DFT results

Calculations on PtPd2Cu9 (space group I4/mmm) (I4/mmm order with 56% unlike pairs) with GGA-PBEsol yield a V/N of 12 A^3/atom.
With GGA-PBEsol, we obtain for InGa2Al3N6 (space group P3m1) a V/N of 12 A^3/atom.
With GGA-PBEsol, we obtain for C14 TaCo2 (+0.5% biaxial strain in the (0001) plane) a V/N of 12 A^3/atom. In the lab, unstrained TaCo2 (Fd-3m) shows a volume of 12.59 Å³/atom (diffraction).
With r²SCAN, we obtain for BaYSb (space group I4/mmm) a V/N of 36 A^3/atom.